Computed values

ScPdPtZn (No. 216) | LAK | calculated band gap 0.00 eV
SrNiRuGe2 (No. 119), -3% biaxial strain in the (001) plane | r2SCAN+rVV10 | calculated band gap 0.00 eV
SrPtO3 (No. 63) | GW (G0W0@HSE06) | calculated band gap 3.25 eV
A15 V3Sn, -1.5% uniaxial strain along [110] | r2SCAN+rVV10 | calculated band gap 0.00 eV [observed: unstrained V3Sn (Pm-3n): band gap 0 eV (a metal, no gap)]
LiAgPb2I6 (No. 146) | HSE | calculated band gap 3.17 eV
Nb2B (No. 166) | HSE12s | calculated band gap 0.00 eV
ordered CrS1.5Se0.5 (No. 156) | HSE06+D3(BJ) | calculated band gap 0.66 eV
BaO (No. 194), at 2 GPa | HSE | calculated band gap 3.42 eV [observed: BaO (Fm-3m) at ambient pressure: band gap 4.2 eV (single crystal)]
InS (No. 58), -2.4% biaxial strain in the (100) plane | r2SCANh (remark: doubtful: the result may owe much to the strain of another method's geometry) | calculated band gap 2.67 eV [observed: unstrained InS (orthorhombic, Pnnm): band gap 1.9 eV]
WPO4 (Amm2) | HSE12s | calculated band gap 0.00 eV
BiSBr (No. 2) | r2SCAN+D3(BJ) | calculated band gap 1.76 eV [observed: BiSBr (Pnma): optical gap 1.96 eV (optical absorption)]
Ga2SeTe2 (No. 44) | HISS | calculated band gap 2.28 eV [observed: Ga2SeTe2 (defect zincblende, vacancies without long-range order, F-43m): band gap 1.27 eV (optical transmission and reflectance)]